Computed values

When ordered GeS0.5Te0.5 (Pm, No. 6) (biaxial ε∥ = +1.6%, (001) plane) is calculated with GGA-PBE, the E(ε) − E(0) is 2.850 meV per atom and the average in-plane normal stress (+ tensile, − compressive) is 1.217 GPa. We ran EAM (force field) on TiMo3 (Cmmm) and found that its bulk modulus is 209 GPa. When Ca1 O3 Zr1 (P3m1, No. 156) (biaxial ε∥ = -1%, (0001) plane) is calculated with GLLB-SC, the calculated bandgap energy is 6.5 eV. We ran r²SCAN on Li2ThN2 (P-3) (at 6 GPa) and found that its unit-cell edge length a is 6.323 Å, its length of lattice vector c is 5.390 Å, its D_calc is 7.313 g cm⁻³, its average nearest-neighbour interatomic distance is 2.060 Å, its minimum distance from N to its nearest neighbors is 1.966 Å and its longest center-to-vertex distance in the N coordination polyhedron is 2.079 Å. In the lab, Li2ThN2 (P-3) at ambient pressure shows a = 6.388 Å and a density of 6.95 g/cm³ (X-ray density). When Ce3TaO6Cl3 (P63/m) (+1.6% biaxial strain in the (0001) plane) is calculated with GGA-PBEsol, the (0001) out-of-plane strain is -0.688 %. We ran DFT-LDA on S1 Sn1 (P-6m2, No. 187) and found that its bulk modulus is 56 GPa. In experiments on S1 Sn1 (gamma), the bulk modulus is 86 GPa. When AgIn2 (I4/mmm) (at 2 GPa) is calculated with AM05, the volume per atom is 21 Å³ per atom. In experiments on AgIn2 (I4/mcm) at ambient pressure, the volume is 22.17 Å³/atom (diffraction). We ran TPSS on L12 MgAg3 (biaxial ε∥ = +0.5%, (001) plane) and found that its volume per atom is 18 Å³ per atom. Experimentally, unstrained MgAg3 (Pm-3m) has a volume of 17.34 Å³/atom (diffraction). We ran PET-OMat-S (machine-learned potential) on Ag1 Al1 (P-6m2, No. 187) (biaxial ε∥ = +1.6%, (0001) plane) and found that its E(ε) − E(0) is 3.241 meV per atom and its average in-plane normal stress (+ tensile, − compressive) is 1.894 GPa. When O3 Pb1 Zr1 (Amm2, No. 38) (biaxial ε∥ = -1.6%, (001) plane) is calculated with LAK, the harmonic mean of the directional hole effective masses is 0.634 m₀, the E(ε) − E(0) is 6.937 meV per atom and the average in-plane normal stress (+ tensile, − compressive) is -4.429 GPa. We ran GGA-PBE on Sn5SiGe6 (P31m) and found that its volume per atom is 29 Å³ per atom. When ordered Hg0.5Zn0.5Te (P-4m2, No. 115) is calculated with rSCAN, the calculated bandgap energy is 0.3 eV. When alpha-cristobalite SiO2 (+2% strain applied along the [110] axis) is calculated with GGA-PBEsol, the volume per atom is 13 Å³ per atom. In experiments on unstrained SiO2 (P41212), the volume is 14.35 Å³/atom (diffraction). We ran DFT-LDA on Bi1 Ge2 Sb1 Se5 (R3m, No. 160) and found that its calculated bandgap energy is 0.0 eV. When a 2D slab of ordered Mo0.25W0.75Se1.5Te0.5 (uniaxially strained in-plane by +2%, normal to a shortest lattice vector, remaining dimensions unchanged) is calculated with GGA-PBEsol (remark: doubtful), the E_vac − E_CBM is 3.5 eV. When double perovskite MgPb2TeO6 (Fm-3m, No. 225) (+1.5% (001) biaxial strain, out-of-plane dimension fixed) is calculated with PET-OMAD-S (machine-learned potential) (remark: without LO-TO splitting), the highest Γ-point phonon frequency is 722 1/cm. In experiments on unstrained MgPb2TeO6 (Fm-3m), the highest zone-centre phonon is 761 cm⁻¹ (powder, Raman). When Al1 Ge1 O8 Si1 Ta1 (I-4m2, No. 119) is calculated with r²SCAN, the volume per atom is 10 Å³ per atom. We ran GGA-PBEsol on H2 Pd2 Th1 (P6/mmm, No. 191) and found that its electronic density of states near the Fermi level (within about 0.2 eV) is 0.440 states/eV per atom. When Se4 Ta1 W1 (Pmmn, No. 59) (-1% strain applied along the [001] axis) is calculated with GGA-PBEsol, the electronic density of states near the Fermi level (within about 0.4 eV) is 0.446 states/eV per atom. When TaReSe4 (P-6m2) is calculated with PBE+D3(BJ), the volume per atom is 20 Å³ per atom. When Ag1 Ni1 (P4/mmm, No. 123) is calculated with GGA-PBE, the avg. Fermi velocity vF is 2.636 10⁵ m/s, the GH is 44.42 GPa, the E_Hill is 119.8 GPa, the C11 is 198.7 GPa, the C12 is 85.11 GPa and the C13 is 116.3 GPa. We ran HSE06@PBE on ordered Ge1.5Si1.5N4 (R3, No. 146) and found that its calculated bandgap energy is 4.6 eV. When wurtzite GaN (biaxial ε∥ = -1.5%, (0001) plane) is calculated with PET-OMat-S (machine-learned potential), the volume per atom is 11 Å³ per atom. In the lab, unstrained GaN (P63mc) shows a volume of 11.52 Å³/atom (diffraction). When Ni2 O5 Sr2 (P4/mmm, No. 123) is calculated with GGA-PBE, the volume per atom is 12 Å³ per atom. We ran revPBE on Ir2 Sc1 (Fd-3m, No. 227) (lattice fixed to that of ScNi2) and found that its electronic density of states near the Fermi level (within about 0.2 eV) is 0.525 states/eV per atom. We ran GGA-PBE on ordered Ge0.25Si0.75O2 (Cmmm, No. 65) and found that its harmonic mean of the directional hole effective masses is 1.305 m₀. When NaAgO (F-43m) is calculated with SevenNet-0 (machine-learned potential), the volume per atom is 15 Å³ per atom. In experiments on NaAgO (I-4m2), the volume is 17.37 Å³/atom (diffraction). When O2 Sn1 Ti1 (P-6, No. 174) is calculated with GGA-PBE, the electronic density of states near the Fermi level (within about 0.4 eV) is 0.478 states/eV per atom. When Au1 Ga1 Sc1 Y1 (P-43m, No. 215) is calculated with PET-OMAD-S (machine-learned potential), the GH is 27.65 GPa, the E_Hill is 74.70 GPa, the highest Γ-point phonon frequency of the simulation cell is 212.3 1/cm, the ΔE relative to the F-43m configuration is -2.548 meV per atom, the Poisson's ratio (Hill) is 0.351 and the longitudinal wave speed cL in a polycrystal is 3.844 km s⁻¹. We ran DFT-LDA on Cu1 La4 Li1 O8 (Cmmm, No. 65) (+0.8% strain applied along the [100] axis) and found that its longest center-to-vertex distance in the Cu coordination polyhedron is 1.797 Å and its mean lateral strain ε_lat is -0.231 %. We ran WC on trigonal Te (P3_121, No. 152) (+2% (0001) biaxial strain, out-of-plane dimension fixed) (remark: doubtful: the gap is so narrow that the bands may be inverted) and found that its harmonic mean of the directional hole effective masses is 0.147 m₀. As measured, unstrained Te (P3121) has a hole mass of 0.19 m_e (density-of-states). When B1 ZrN (biaxial ε∥ = -1.5%, (001) plane) is calculated with GGA-PBE, the electronic density of states near the Fermi level (within about 0.2 eV) is 0.329 states/eV per atom, the avg. Fermi velocity vF is 10.16 10⁵ m/s, the E(ε) − E(0) is 10.97 meV per atom and the average in-plane normal stress (+ tensile, − compressive) is -9.782 GPa.